First-principles data

We ran DFT (r2SCAN) on triclinic AlNb$_{2}$O$_{2}$(PO$_{4}$)$_{3}$ (P1, #1) and found that its heat of formation is -2.69 eV/atom.
We ran DFT (r2SCAN) on tetragonal BeSiP$_{2}$ (P-4m2, #115) and found that its heat of formation is -0.45 eV/atom.
When lithium cobalt dioxide (R-3m) is calculated with r2SCAN+U, the calculated band-gap energy is 2.62 eV.
We ran G0W0 from r2SCAN on orthorhombic LiSnAsTe (Pca2$_{1}$, #29) (start: r²SCAN) and found that its G0W0-corrected r2SCAN minimum direct band gap is 1.84 eV and its minimum direct gap minus fundamental gap from G0W0 on top of r2SCAN is 0.00 eV.
When cubic LiBa$_{4}$B$_{3}$N$_{6}$ (Im-3m, #229) is calculated with DFT (r2SCAN), the crystallographic density D$_{x}$ is 4.61 g/cc, the decomposition energy ΔE$_{d}$ (compound minus competing phases) is 20 meV atom⁻¹ and the E$_{coh}$ per atom is 5.25 eV/atom. When it is measured, the density is 4.564 g/cm³ (cubic, X-ray density).
When hexagonal potassium tetrahydroborate (KBH$_{4}$) (P6$_{3}$mc, #186) is calculated with DFT (r2SCAN), the maximum thickness-extensional electromechanical coupling k_t² is 13.6 %, the maximum longitudinal piezoelectric constant e$_{33}$ is 0.28 C/m², the max. clamped-film piezoelectric constant e31,f is 0.29 C/m², the maximum energy harvesting figure of merit e$_{31}$,f²/ε is 2.2 GPa, the d$_{h}$ is 5.0 pC/N and the minimum principal piezoelectric strain coefficient for a field along the polar axis is -18.1 pC/N.
We ran DFT (r2SCAN) on Re2PtC (P-6m2) and found that its atomic volume is 12.5 A^3/atom.
We ran r2SCAN+rVV10 on orthorhombic Cs$_{2}$CdGe$_{4}$ (Imm2, #44) (gap: own, wavelength: 1550, thickness: 500) and found that its calculated absorption onset relative to the band gap is 0.51 eV, its calculated Kane parameter E$_{p}$ for the transition across the lowest direct bandgap is 0.00 eV, its polarization-dependent absorption edge shift is 0.10 eV, its α(1550 nm) is 0.00 per μm, its maximum theoretical power conversion efficiency (PCE) of a solar absorber layer 500 nm thick is 18.2 % and its refractive index n (λ = 1550 nm) is 2.90.
When tetragonal LiBiOI$_{2}$ (P4/nmm, #129) is calculated with DFT (r2SCAN), the electron effective mass m* is 0.31 m_0.
When CsNaPtP2 (Cmcm) is calculated with r2SCAN+rVV10, the atomic volume is 24.9 A^3/atom.
When orthorhombic Ag$_{3}$Ga (Pmmn, #59) is calculated with linear response in r2SCAN, the electron-phonon mass enhancement parameter λ is 0.49.
When Li2GeTeO6 (R3) is calculated with hybrid DFT (HSE06), the calculated minimum direct band gap is 5.62 eV, the crystallographic density D$_{x}$ is 4.92 g/cc and the decomposition energy ΔE$_{d}$ (compound minus competing phases) is -21 meV atom⁻¹. In experiments on it, the band gap is 4.65 eV (powder, diffuse reflectance).
We ran DFT (r2SCAN) on La6ScTl (Fm-3m) and found that its calculated band-gap energy is 0.00 eV.
When CsGaI4 (I-42m) is calculated with r2SCAN+rVV10, the calculated band-gap energy is 2.83 eV.
We ran hybrid DFT (HSE06) on tetragonal Mg$_{2}$Zn$_{3}$SeS$_{4}$ (I-4m2, #119) and found that its atomic volume is 21.7 A^3/atom.
We ran DFT (r2SCAN) on trigonal Li$_{2}$IrN (P-3m1, #164) and found that its crystallographic density D$_{x}$ is 7.02 g/cc, its E$_{coh}$ per atom is 4.11 eV/atom and its DOS at the Fermi level is 0.18 per eV per atom.